DFT results

Cr7Ni (space group Im-3m) by GGA-PBEsol (remark: doubtful) -> elastic constant C44 124.2 GPa, largest spin moment on one atom 0.931 μB, Poisson's ratio (Hill average) 0.268, longitudinal speed of sound in a polycrystal 7.017 km/s, transverse speed of sound in a polycrystal 3.949 km/s, elastic Debye temperature 584.6 K
gallium phosphate (space group C2/m) by optB88-vdW -> calculated smallest direct gap 3.781 eV [experiment: GaPO4 (P3121): band gap 7.1 eV]
GaNb2Cl6 (space group C2/m) by r2SCAN+rVV10 -> mean distance from the Nb site to its 6 nearest neighbours 2.511 Å
SrPd5 (space group F-43m) by GGA-PBEsol -> volume 17.5 Å³/atom [experiment: SrPd5 (P6/mmm): volume 18.37 Å³/atom (diffraction)]
TiNi2 (space group Fd-3m) by EAM (force field) -> shear modulus (Hill average) 67.16 GPa, Young's modulus (Hill average) 174.3 GPa, elastic constant C11 217.2 GPa, elastic constant C12 106.9 GPa, elastic constant C44 76.61 GPa, Poisson's ratio (Hill average) 0.298
ZrNiCoSi2 (space group F222), on the lattice of CoPdZrSi2 by HSE -> magnetic moment 0.33 μB/atom
BeCd3Zn6S10 (space group Pm) by GGA-PBEsol -> volume 20.2 Å³/atom
LaNaK2F6 (space group I4/m), +1.5% biaxial strain in the (001) plane, other dimensions held by HSE -> calculated smallest direct gap 8.240 eV
AlAg6Co (space group P4/mmm), +2.25% biaxial strain in the (001) plane by PBEsol+SOC -> calculated band gap 0.00 eV
FeBi2ScO6 (space group R-3) by MACE-MPA-0 (machine-learned potential) (remark: without LO-TO splitting) -> highest zone-center phonon 611 cm-1
Zn4PbSe5 (space group I-4m2) by GGA-PBEsol (remark: doubtful) -> hole mass (harmonic mean over directions) 0.248 m_e
SnTiBa2O6 (space group P4/mmm), +0.75% uniaxial strain along [001] by rigid-ion Morse (force field) -> volume 13.5 Å³/atom
Ni2Au3Ba (space group P6/mmm) by r²SCAN -> bulk modulus 108 GPa
ZnCd3Se3Te (space group Pmm2) by MACE-MPA-0 (machine-learned potential) -> bulk modulus 41 GPa
silver indium selenide (space group P1) by OFR2 (remark: doubtful: it includes the strain energy of another functional's geometry) -> formation energy -0.41 eV/atom [experiment: AgInSe2 (I-42d): formation enthalpy -241.8 kJ/mol]
Mn4Co8Sn3Si (space group R-3m) by PET-OMat-S (machine-learned potential) (remark: without LO-TO splitting) -> highest zone-center phonon 342 cm-1